LDA predicts that HfZrC2 (P-6m2) has a ΔH_f of -0.82 eV/atom.

r2SCAN+rVV10 predicts that MnP-type palladium monogermanide (No. 62) (remark: doubtful: it includes the strain energy of another functional's geometry) has a ΔH_f of -0.43 eV/atom.

PBEsol gives monoclinic ordered InSb₀.₇₅As₀.₂₅ (No. 8) (remark: doubtful: it includes the strain energy of another functional's geometry) a ΔH_f of -0.07 eV/atom.

rev-vdW-DF2 gives a two-dimensional crystal of molybdenum disulphide (MoS₂) (remark: doubtful: it includes the strain energy of another functional's geometry) a ΔH_f of -0.97 eV/atom.

MACE-MPA-0 (machine-learned potential) gives tetragonal In₃GaAl₂As₆ (No. 115) a ΔH_f of -0.32 eV/atom.

r²SCAN predicts that Ti4Si2PbGe (Pmmm) (1 + 1 superlattice) (remark: doubtful: it includes the strain energy of another functional's geometry) has a ΔH_f of -0.28 eV/atom.

vdW-DF-cx gives monoclinic HfZrTi₂N₂ (No. 6) (1 + 1 superlattice) a ΔH_f of -1.55 eV/atom.

SevenNet-0+D3(BJ) (machine-learned potential) predicts that rhombohedral Al₂Ga₂SbAs₃ (No. 160) has a ΔH_f of -0.28 eV/atom.

PBEsol gives trigonal HfNbSi₂C₄ (No. 156) (2 + 2 superlattice) a ΔH_f of 0.05 eV/atom.

LDA predicts that HfTiC2 (C2/m) (remark: doubtful: it includes the strain energy of another functional's geometry) has a ΔH_f of -0.91 eV/atom.

r2SCAN+rVV10 predicts that orthorhombic CaAlIn (No. 74) (1 + 1 superlattice) (remark: doubtful: it includes the strain energy of another functional's geometry) has a ΔH_f of -0.40 eV/atom.

PET-OMat-S (machine-learned potential) predicts that orthorhombic CoPdSbAs (No. 25) has a ΔH_f of -0.23 eV/atom.

LDA predicts that trigonal ordered ZnTe₀.₅Se₀.₅ (No. 156) has a ΔH_f of -0.50 eV/atom.

PBE+D3(BJ) gives trigonal Tl₂Al₂SSe₃ (No. 156) a ΔH_f of -0.40 eV/atom.

revPBE gives rhombohedral In₂Ga₂SbAs₃ (No. 160) (remark: doubtful: it includes the strain energy of another functional's geometry) a ΔH_f of -0.21 eV/atom.

MACE-MPA-0 (machine-learned potential) predicts that monoclinic MgHg₂Se₃ (No. 5) (remark: doubtful: it relaxed to a cell whose proportions differ from the given one's by over 8%) has a ΔH_f of -0.50 eV/atom.

PET-MAD-S 1.6 (machine-learned potential) gives orthorhombic HfPdCdZn (No. 47) a ΔH_f of -0.28 eV/atom.

PET-OMat-S+D3(BJ) (machine-learned potential) predicts that trigonal In₂Al₂SSe₃ (No. 156) has a ΔH_f of -0.59 eV/atom.

SevenNet-0 (machine-learned potential) predicts that tetragonal CoAgCu₂ (No. 139) (remark: not the ground state; doubtful: it relaxed to a cell whose proportions differ from the given one's by over 8%) has a ΔH_f of 0.27 eV/atom.

PET-OMAD-S (machine-learned potential) predicts that a two-dimensional crystal of MoSSe (remark: doubtful: it includes the strain energy of another functional's geometry) has a ΔH_f of -0.83 eV/atom.

PBEsol predicts that trigonal Cd₄TeSSe₂ (No. 156) (3 + 3 superlattice) has a ΔH_f of -0.50 eV/atom.

LDA gives TiCo2Al (P4/mmm) (remark: doubtful: it includes the strain energy of another functional's geometry) a ΔH_f of -0.54 eV/atom. Experimentally, TiCo2Al (Fm-3m) has a formation enthalpy of -220 kJ/mol (powder, 298 K, high-temperature direct synthesis calorimetry).

SevenNet-0 (machine-learned potential) predicts that orthorhombic TaNbAsP (No. 44) (1 + 1 superlattice) has a ΔH_f of -0.74 eV/atom.

r²SCAN gives tetragonal RbLiSe (No. 129) a ΔH_f of -1.40 eV/atom.

SCAN gives orthorhombic InGaNAs (No. 25) (remark: doubtful: it includes the strain energy of another functional's geometry) a ΔH_f of -0.05 eV/atom.

PBEsol predicts that monoclinic Ba₂AsPBr₂ (No. 7) (4 + 4 superlattice) has a ΔH_f of -1.01 eV/atom.

revPBE gives WMoCo3Ni3 (P-6m2) (1 + 1 superlattice) (remark: doubtful: it includes the strain energy of another functional's geometry) a ΔH_f of -0.04 eV/atom.

PBEsol gives rhombohedral ordered InP₀.₅Sb₀.₅ (No. 160) a ΔH_f of -0.08 eV/atom.